DFT results

When the (0001) surface of GaP (R-3m) (6.4 Å film) is calculated with DFT-PBE, the computed direct band gap is 2.118 eV. Measurements on bulk GaP (F-43m) find a smallest direct gap of 2.77 eV (E0 transition). When InGa5As2PSb3 (Cm, monoclinic) is calculated with DFT-PBE, the mass density is 5.133 g cm⁻³, the nearest-neighbor distance averaged over all atoms is 2.545 Å, the unit-cell parameter a is 14.11 Å, the length of lattice vector b is 4.254 Å, the unit-cell parameter c is 12.02 Å and the interaxial angle β in the conventional cell is 115.2 degrees. We ran PET-OMat-S (machine-learned potential) on the point defect Bi_{Ge} in beta-germanium nitride (1 out of 12) and found that its substitution energy E_sub is 4.4 eV. When β-AgLi (Pm-3m, cubic) is calculated with DFT-r2SCAN, the unit-cell parameter a is 3.127 Å, the mass density is 6.234 g cm⁻³, the nearest-neighbor distance averaged over all atoms is 2.708 Å and the average nearest-neighbor distance around Li (CN = 8) is 2.708 Å. Experiment gives it a = 3.168 Å (X-ray diffraction) and a density of 5.99 g/cm³ (CsCl type).